Computed values

formula & space group & case & method & remark & atomic volume [Å³ per atom] & observed \\
\hline
Li$_2$NbBiO$_6$ & R3, #146 & - & LDA & - & 11 & - \\
PbSn4S5 & I4/mmm & - & MACE-MPA-0 (machine-learned potential) & - & 26 & - \\
GeSiN2O & Cc & +1.5% biaxial strain in the (010) plane & PBEsol & - & 13 & - \\
TiTaRu$_2$ & P4/mmm, #123 & 8 GPa & PBE & - & 15 & - \\
CsCl-type CoFe & - & - & SevenNet-0 (machine-learned potential) & - & 12 & volume 11.66 Å³/atom (diffraction) \\
ordered In$_{0.1}$Ga$_{0.1}$Al$_{0.8}$Sb & Cm, #8 & - & PET-MAD-S 1.6 (machine-learned potential) & - & 30 & - \\
Sn$_2$CdO$_3$ & Cmm2, #35 & - & PBE+D3(BJ) & - & 17 & - \\
Zr$_2$VCN$_2$ & P$\bar{3}$m1, #164 & - & PET-OMat-S (machine-learned potential) & - & 11 & - \\
Ba$_2$NbSnO$_6$ & P4/mmm, #123 & - & PBE & - & 15 & - \\
tetragonal PbTiO$_3$ & P4mm, #99 & +1.5% strain applied along the [001] axis & PBE & doubtful: it relaxed to a cell whose proportions differ from the given one's by over 8% & 14 & unstrained PbTiO3 (P4mm): volume 12.66 Å³/atom (90 K, diffraction) \\
BaPbSr2Hf4O12 & I4/mmm & +0.5% biaxial strain in the (001) plane & PBE & - & 14 & - \\
B20 RhSi & - & - & LDA & - & 13 & RhSi (P21/c): volume 13.04 Å³/atom (diffraction) \\
KHgH$_2$S$_2$ & P$\bar{4}$m2, #115 & 8 GPa & PBE+D3(BJ) & - & 16 & - \\
In2Al4N3Sb3 & P3m1 & - & r²SCAN+rVV10 & - & 19 & - \\
InRuSn$_4$ & I4/mcm, #140 & - & r2SCAN & - & 23 & - \\
ordered In$_{0.5}$Ga$_{0.5}$S$_{0.5}$Se$_{0.5}$ & R3m, #160 & -3% strain applied along the [11$\bar{2}$0] axis & r²SCAN+D3(BJ) & - & 25 & - \\
CoAu2Ag & Pmm2 & +0.5% biaxial strain in the (001) plane & EAM (force field) & - & 16 & - \\
SiC3 & R3m & -0.75% biaxial strain in the (0001) plane & GFN1-xTB (tight binding) & - & 8 & - \\
ZrNb$_3$C$_4$ & R$\bar{3}$m, #166 & - & PET-OMAD-S (machine-learned potential) & - & 11 & - \\
In2Ga2SeTe3 & Fmm2 & -0.75% biaxial strain in the (001) plane & PET-OMAD-S+D3(BJ) (machine-learned potential) & - & 25 & - \\
ordered In$_{0.75}$Ga$_{0.25}$Se & P3m1, #156 & - & PBE+D3(BJ) & - & 28 & - \\
GeSi3 & C2/m & -0.75% uniaxial strain along [100] & GFN1-xTB (tight binding) & - & 22 & - \\
ScAlN2 & C2/m & - & PET-OMAD-S (machine-learned potential) & - & 11 & - \\
Zr$_6$AlSiC$_4$ & P$\bar{6}$m2, #187 & - & PET-MAD-S 1.6 (machine-learned potential) & - & 16 & - \\